Calculated properties

Formula  Space group  Case  Theory  Volume [Å³/atom]  experimental value
WSeF₂  P4/mbm, tetragonal  -  r2SCAN+U+rVV10  19  -
Co₂HfSnO₆  R3, rhombohedral  -  r2SCAN+U+rVV10  11  -
Th2COTe  I-4m2  -  r2SCAN+rVV10  22  -
Ga₂HfO₅  P2₁/c, monoclinic  -  r2SCAN meta-GGA  10  -
ZrCo4Rh5  P4/m  -  r2SCAN meta-GGA  14  -
Ta₃W  Pm3̄n, cubic  -  r2SCAN meta-GGA  18  -
Al2VSi2O8  P-3  -  r2SCAN+U  12  -
Sn3Se5  P21/m  -  r2SCAN+rVV10  27  -
calcium carbide  P2, monoclinic  -  r2SCANh  16  CaC2 (P-1): volume = 16.32 Å³/atom (diffraction)
Ba₂Ca₃O₅  P3, trigonal  -  r2SCAN meta-GGA  17  -
In₂HfGeTe₆  P3̄m1, trigonal  -  r2SCAN+rVV10  33  -
La₃NiAlSe₇  P6₃, hexagonal  -  r2SCAN meta-GGA  26  -
Nb₃Fe₂CoC  Fd3̄m, cubic  -  r2SCAN meta-GGA  14  -
InSbO4  P21212  no spin  r2SCAN meta-GGA  12  -
MgPdCu  I4/mmm, tetragonal  -  r2SCAN meta-GGA  15  -
Eu₃Dy₂Si₃  I422, tetragonal  -  r2SCAN meta-GGA  26  -
Be₄Si₂BPN₈  P1, triclinic  -  r2SCAN meta-GGA  8  -
CuFe(CO3)2  P-1  -  r2SCAN+U+rVV10  9  -
ZnNiGeO₄  P4₁22, tetragonal  -  r2SCAN+U  10  -
V₃Se₅  P2₁/m, monoclinic  -  r2SCAN+rVV10  20  -
Zr₂VSi  C2/m, monoclinic  -  r2SCAN meta-GGA  18  -
SrGeO₂  Pnma, orthorhombic  -  r2SCAN meta-GGA  18  -
ScAs3S6  C2/m  -  r2SCAN+rVV10  23  -
CuSi₃  Cmmm, orthorhombic  -  r2SCAN meta-GGA  18  -